{"compound": "Ba5FeCr2O8", "space_group": "Pmmm", "method": "r²SCAN+U", "density [g/cm³]": 5.95, "energy above competing phases [meV/atom]": 70}
{"compound": "MnVO3", "space_group": "I41/amd", "method": "r²SCAN+U", "volume [Å³/atom]": 14.8}
{"compound": "manganese tetrafluoride", "space_group": "P-421m", "method": "r²SCAN+U", "largest atomic moment [μB]": 2.35, "magnetisation [T]": 0.00, "lead of parallel spins over the best other order [meV per magnetic atom]": -4}
{"compound": "ordered Rb0.5Na1.5PtC2", "space_group": "P21/m", "method": "r²SCAN+rVV10", "density [g/cm³]": 5.03, "energy above competing phases [meV/atom]": 53, "cohesive energy [eV/atom]": 4.82}
{"compound": "LuMn2Ge2", "space_group": "I4/mmm", "method": "DFT-r2SCAN", "lead of parallel spins with both orders on one structure [meV per magnetic atom]": -46.6, "change of the lead of parallel spins for each 1% more volume [meV per magnetic atom]": 4.28, "excess volume of parallel spins over the opposed order [%]": 1.78, "size of the moments with parallel spins over that in the opposed order": 1.02}
{"compound": "Pd2MnSn", "space_group": "Fm-3m", "method": "DFT-PBE", "density [g/cm³]": 9.68, "energy above competing phases [meV/atom]": 22, "cohesive energy [eV/atom]": 4.01, "states at Fermi level [per eV per atom]": 0.44}
{"compound": "KRaGaTe5", "space_group": "I4/mcm", "method": "DFT-HSE06", "computed band gap [eV]": 1.04}
{"compound": "LuCo5", "space_group": "P6/mmm", "method": "DFT-r2SCAN", "formation energy [eV/atom]": -0.10}
{"compound": "HS2O3Cl3", "space_group": "P1", "method": "PET-OMAD, harmonic (on a structure that the potential relaxed and DFT didn't)", "lowest optical phonon at Γ (negative if imaginary) by a learned potential [cm⁻¹]": 36, "highest phonon at Γ without the LO shift by a learned potential [cm⁻¹]": 2454, "lowest phonon among the waves that double the cell (negative if imaginary) by a learned potential [cm⁻¹]": -26, "most imaginary phonon (negative, or 0 if there is none) by a learned potential [cm⁻¹]": -26, "top of the phonon spectrum by a learned potential [cm⁻¹]": 2456}
{"compound": "CsMnVO4", "space_group": "R-3m", "method": "r²SCAN+U", "largest atomic moment [μB]": 3.95, "magnetisation [T]": 0.00, "lead of parallel spins over the best other order [meV per magnetic atom]": -18.6}
{"compound": "LiMnCl4", "space_group": "Fdd2", "method": "r²SCAN+U+rVV10", "magnetic moment [μB/atom]": 0.67}
{"compound": "WNi3", "space_group": "Pmmn", "method": "DFT-r2SCAN", "bulk modulus [GPa]": 273}
{"compound": "RaNiO2", "space_group": "Cmcm", "method": "G0W0 with the Bethe-Salpeter equation (from r²SCAN)", "energy of the lowest direct exciton by G0W0 and the Bethe-Salpeter equation [eV]": 1.73, "binding energy of the lowest singlet exciton on G0W0's levels [eV]": 0.82}
{"compound": "MgSnN2", "space_group": "R-3m", "measured": "MgSnN2 (alloy, Fm-3m): band gap = 2.3 eV", "method": "DFT-r2SCAN", "computed least direct gap [eV]": 2.70}
{"compound": "tin selenide", "space_group": "Cmc21", "measured": "SnSe (orthorhombic, Pnma): density = 6.179 g/cm³ (300 K)", "method": "vdW-DF-cx", "density [g/cm³]": 6.29, "energy above competing phases [meV/atom]": 5}
{"compound": "KNa2Cu3Te3", "space_group": "P-6m2", "method": "DFT-r2SCAN", "formation energy [eV/atom]": -0.63}